DFT results

When a sheet of Mo3WS8 is calculated with PBEsol, the ionisation energy is 5.8 eV. When w-boron nitride (under biaxial strain of -0.8% in the (11$\bar{2}$0) plane) is calculated with PBEsol (remark: without LO-TO splitting), the highest Γ-point phonon frequency is 1128 cm-1. In the lab, unstrained BN (hexagonal, P63/mmc) shows a highest zone-centre phonon of 1370 cm⁻¹ (Lorentz oscillator parameters from literature infrared data). When SnSi3O8 (space group P2/m) (P2/m order) is calculated with r²SCAN, the lattice parameter along the a axis is 4.301 angstrom, the b lattice parameter is 2.809 angstrom, the unit-cell parameter c is 8.747 angstrom, the density is 5.201 g/cc and the average distance from each atom to its closest neighbor is 1.806 angstrom. When Cd$_{2}$TiSnO$_{6}$ (space group R3) (under biaxial strain of +1% in the (0001) plane) is calculated with LAK (remark: doubtful), the directional harmonic mean hole mass ⟨1/m$_{h}$*⟩⁻¹ is 1.504 m_0. When In$_{2}$Ga$_{3}$AlP$_{6}$ (space group P3m1) is calculated with PET-MAD-S 1.6 (machine-learned potential), the atomic volume is 22 Å³ per atom. We ran PET-MAD-S 1.6+D3(BJ) (machine-learned potential) on cubic indium arsenide (space group F$\bar{4}$3m) (+1% [111] uniaxial strain) and found that its frequency of the lowest Γ-point optical mode (negative values denote imaginary frequencies) is 208.5 cm-1. When Zn$_{2}$YLaCs$_{2}$Te$_{6}$ (space group No. 12) (+2% uniaxial strain along [001]) is calculated with HSE06, the calculated lowest direct band-gap energy E$_{dir}$ is 2.291 eV. When rutile titanium dioxide ((001) biaxial strain, ε$_{∥}$ = +2.4%, ε$_{⊥}$ = 0) is calculated with PBEsol (remark: without LO-TO splitting), the highest Γ-point phonon frequency is 738 cm-1. As measured, unstrained TiO2 (rutile, P42/mnm) has a highest zone-centre phonon of 24.78 THz (B2g mode, Raman scattering). When IrIn (space group Pm$\bar{3}$m) (under biaxial strain of +3% in the (001) plane) is calculated with PBE (remark: without LO-TO splitting), the highest Γ-point phonon frequency is 148 cm-1. When Ta2Mo2Se7Te (space group Pm) is calculated with PET-OMAD-S (machine-learned potential) (remark: doubtful: it includes the strain energy of another functional's geometry), the ΔH$_{f}$ is -0.7 eV per atom. When Ga$_{2}$NP (space group R3m) is calculated with PBE+D3(BJ), the atomic volume is 16 Å³ per atom. When Ga$_{2}$CS (space group P3m1) is calculated with PBE, the frequency of the lowest Γ-point optical mode (negative values denote imaginary frequencies) is 98.55 cm-1. We ran PET-MAD-S 1.6 (machine-learned potential) on HfTi$_{2}$TaSi$_{8}$ (space group Pm) and found that its bulk modulus B$_{0}$ is 141 GPa. When Hg2SSe (space group P3m1) (-1.2% biaxial strain in the (0001) plane) is calculated with LAK, the elastic strain energy is 2.222 meV/atom and the average in-plane stress (tensile positive) is -0.972 GPa. When TiNbSi4 (space group Amm2) (-1.5% biaxial strain in the (001) plane) is calculated with MACE-MPA-0 (machine-learned potential), the elastic strain energy is 7.583 meV/atom and the average in-plane stress (tensile positive) is -5.612 GPa. We ran PBEsol on α-cristobalite-like carbon dioxide (space group P4$_{1}$2$_{1}$2) and found that its calculated energy gap is 6.6 eV. When TiFeH2 (space group Pmma) is calculated with PBE, the ΔH$_{f}$ is -0.2 eV per atom. When PbSiCSn (space group P3m1) is calculated with PET-OMat-S (machine-learned potential), the atomic volume is 23 Å³ per atom. We ran PBE on ordered AlTa$_{0.5}$Nb$_{0.5}$O$_{4}$ (space group Cm) (under biaxial strain of +1.2% in the (010) plane) and found that its calculated energy gap is 3.7 eV. When AlB3Sb4 (space group P-43m) (+2.25% shear strain between [001] and [110]) is calculated with RPBE+D3(BJ) (remark: doubtful: it includes the strain energy of another functional's geometry), the elastic strain energy is 1.737 meV/atom. We ran PBE on TaVO$_{5}$ (space group Pmn2$_{1}$) and found that its lattice parameter along the a axis is 3.756 angstrom, its b lattice parameter is 3.981 angstrom, its unit-cell parameter c is 12.48 angstrom, its density is 5.551 g/cc, its average distance from each atom to its closest neighbor is 1.788 angstrom and its shortest O–neighbor distance in the first coordination shell is 1.598 angstrom. We ran LDA on cubic ruthenium ditelluride (remark: doubtful) and found that its longitudinal wave speed c$_{L}$ in a polycrystal is 5.227 km s⁻¹, its shear sound speed (polycrystalline) is 3.089 km s⁻¹ and its Debye temperature from elastic wave velocities is 364.4 K. When LiV$_{3}$Mn$_{2}$O$_{8}$ (space group C2/m) is calculated with PBE+U, the atomic volume is 11 Å³ per atom. When NbSiC$_{2}$ (space group P3m1) is calculated with PBEsol, the ΔH$_{f}$ is 0.0 eV per atom.